r²SCAN run on BaSrCa2Se8 (space group P422) finished: volume = 27 Å³ per atom
rVV10 run on C10H12N2 (space group Cc), at 0.5 GPa finished: volume = 8 Å³ per atom; vs experiment: C10H12N2 (Cc) at ambient pressure: volume 8.86 Å³/atom (100 K, diffraction)
r²SCAN run on Sn3Ge2SiN8 (space group R3m, no. 160), +0.5% uniaxial deformation along [1-100] finished: volume = 11 Å³ per atom
PET-MAD-S 1.6 (machine-learned potential) run on In6GaP2Sb5 (space group R3m, no. 160) finished: volume = 31 Å³ per atom
r2SCAN+rVV10 run on Ba2LaAcO4Cl2 (space group Amm2, no. 38) finished: volume = 23 Å³ per atom
r²SCAN run on Nb3MoN2 (space group P3m1, no. 156) finished: volume = 13 Å³ per atom
r²SCAN run on TaTi5C4 (space group P3m1, no. 156) finished: volume = 12 Å³ per atom
r²SCAN run on Pb3SnS4 (space group Cmmm, no. 65) finished: volume = 26 Å³ per atom